Computed values

Compound & Symmetry & System & Functional & Remark & Volume per atom [Å^3/atom] & measured \\
\hline
Ag7Ga2 & No. 164 & - & PBEsol & - & 16.5 & - \\
VTa2Se4 & No. 12 & - & PET-OMat-S (machine-learned potential) & - & 19.6 & - \\
TiTa2Si2 & No. 127 & - & MACE-MPA-0 (machine-learned potential) & - & 15.2 & - \\
Zn7HgSe7Te & P3m1 & - & PBEsol & - & 23.9 & - \\
ReRu2Sb & I4/mmm & - & PBEsol & - & 15.3 & - \\
Rb2YBiS4 & P2/m & - & PBEsol & - & 27.2 & - \\
Si7C & No. 6 & - & PET-OMat-S (machine-learned potential) & - & 17.5 & - \\
Cd2Hg4S3Se3 & No. 8 & -0.8% biaxial strain in the (100) plane & PET-MAD-S 1.6 (machine-learned potential) & - & 27.5 & - \\
LaLu5IrSe2 & No. 38 & - & PET-MAD-S 1.6 (machine-learned potential) & doubtful: it relaxed to a cell whose proportions differ from the given one's by over 8% & 24.4 & - \\
Pd7AuAl8 & No. 8 & - & r2SCAN & - & 15.5 & - \\
MnIrCoSn & No. 216 & +1% uniaxial strain along [110] & CHGNet 0.3.0 (machine-learned potential) & - & 14.7 & - \\
MgHg4S3Te2 & R3m & - & r2SCAN & - & 29.4 & - \\
Ti6Ga2C & P4/mmm & - & PET-OMat-S (machine-learned potential) & - & 15.3 & - \\
BaSrY2O5 & No. 2 & - & PET-OMat-S (machine-learned potential) & - & 17.1 & - \\
HfPtSe4 & No. 2 & - & rev-vdW-DF2 & - & 24.1 & - \\
ZrVCu2Ga4 & P4mm & - & HSE12s & - & 15.3 & - \\
MgGa2GeO6 & No. 148 & - & PBEsol & - & 10.4 & - \\
Cs2KTiF6 & No. 225 & -0.75% biaxial strain in the (111) plane & PET-OMat-S (machine-learned potential) & - & 19.7 & unstrained Cs2KTiF6 (Fm-3m): volume = 18.93 Å³/atom (diffraction) \\
Ru2As3P & No. 6 & - & PET-OMAD-S (machine-learned potential) & - & 16.0 & - \\
LuCoC2 & No. 129 & - & PBEsol & - & 10.5 & - \\
CH4N2Se & No. 26 & - & HSE06+D3 & - & 12.0 & - \\
C7H8N4Te & No. 4 & -1% biaxial strain in the (010) plane & r2SCAN+D3(BJ) & - & 10.9 & - \\
iron platinum (FePt) & No. 221 & - & vdW-DF-cx & not the ground state & 13.8 & FePt (P4/mmm): volume = 13.70 Å³/atom (diffraction) \\
Ni2Cu3 & No. 71 & +2% biaxial strain in the (100) plane & HISS & - & 12.3 & - \\
CoPtSi & No. 129 & - & PET-OMat-S (machine-learned potential) & - & 12.9 & - \\
GeSi8C & No. 8 & - & PET-OMat-S (machine-learned potential) & - & 18.3 & - \\
Zr2NbMoS8 & No. 44 & - & HSE06+D3(BJ) & - & 19.3 & - \\
C6H8N2 & No. 14 & - & r2SCAN+D3(BJ) & - & 8.5 & volume = 9.22 Å³/atom (183 K, diffraction) \\
Ru2Co8Ni & No. 12 & - & r2SCAN & - & 11.5 & - \\
VFe5 & No. 65 & - & PET-OMat-S (machine-learned potential) & - & 11.7 & - \\
BiTiF6 & No. 148 & -0.75% uniaxial strain along [0001] & PBEsol & - & 16.5 & - \\
Mg4Rh2CoAu & No. 166 & - & r2SCAN & - & 15.2 & - \\